DFT results

| Formula | Space group | System | Functional | Calculated band gap Eg [eV] | measured |
|---|---|---|---|---|---|
| CoGe (cobalt monogermanide) | Pnma | - | HISS | 0.00 | CoGe (P213): band gap 0 eV (metallic, no gap) |
| zinc blende boron monophosphide | - | - | GFN1-xTB (tight binding) | 2.08 | band gap 2.0 eV (300 K) |
| ScInTeSe | Pc | 2/2 superlattice | HSE06 hybrid DFT | 0.38 | - |
| LaAlY₂Ag₄ | P4/nmm | 2/2 superlattice | r2SCAN meta-GGA | 0.00 | - |